Q: What does PBEsol give for orthorhombic Ca$_{2}$Zn$_{3}$O$_{5}$ (space group Immm, orthorhombic) (pressurized to 16 GPa)?
A: The cell volume per atom is 10.6 Å³/atom.

Task: estimate the PET-OMAD-S (machine-learned potential) result for HfZrCN (space group P4/mmm).
Answer: cell volume per atom 12.0 Å³/atom

Q: What does PET-OMat-S (machine-learned potential) give for PtNi4 (space group R-3m) (+1% biaxial strain in the (0001) plane)?
A: The cell volume per atom is 12.2 Å³/atom.

Task: estimate the PBE result for SrPtZn (space group Ima2) (+1.6% biaxial strain in the (001) plane).
Answer: cell volume per atom 23.1 Å³/atom

Task: estimate the r2SCAN result for cubic RbF (space group F$\bar{4}$3m, cubic).
Answer: cell volume per atom 29.9 Å³/atom
In the lab, RbF (Fm-3m) shows a volume of 22.43 Å³/atom (diffraction).

Task: estimate the PBE result for trigonal Ti$_{5}$NbC$_{3}$N$_{3}$ (space group P3m1, trigonal) (-1% uniaxial deformation along [1$\bar{1}$00]).
Answer: cell volume per atom 10.0 Å³/atom

Task: estimate the PBE result for WAl2 (space group Cmmm).
Answer: cell volume per atom 15.4 Å³/atom

Q: What does PBEsol give for orthorhombic IrCu$_{2}$Al$_{3}$ (space group Cmmm, orthorhombic) (+2.4% equibiaxial strain in (001))?
A: The cell volume per atom is 13.3 Å³/atom.

Q: What does optB88-vdW give for monoclinic LiCuO$_{2}$ (space group C2/m, monoclinic) (pressurized to 5 GPa)?
A: The cell volume per atom is 9.0 Å³/atom.

Task: estimate the PBEsol result for trigonal AgSbOS (space group P3m1, trigonal).
Answer: cell volume per atom 18.8 Å³/atom

Task: estimate the PBE result for rhombohedral KDyS$_{2}$ (space group R$\bar{3}$m, rhombohedral).
Answer: cell volume per atom 26.3 Å³/atom
Measurements on KDyS2 (R-3m) find a volume of 25.68 Å³/atom (294 K, diffraction).

Task: estimate the PBE result for rutile TiO$_{2}$ (space group P4$_{2}$/mnm, tetragonal) (+1% uniaxial deformation along [001]).
Answer: cell volume per atom 10.7 Å³/atom
Experimentally, unstrained TiO2 (P42/mnm) has a volume of 10.41 Å³/atom (diffraction).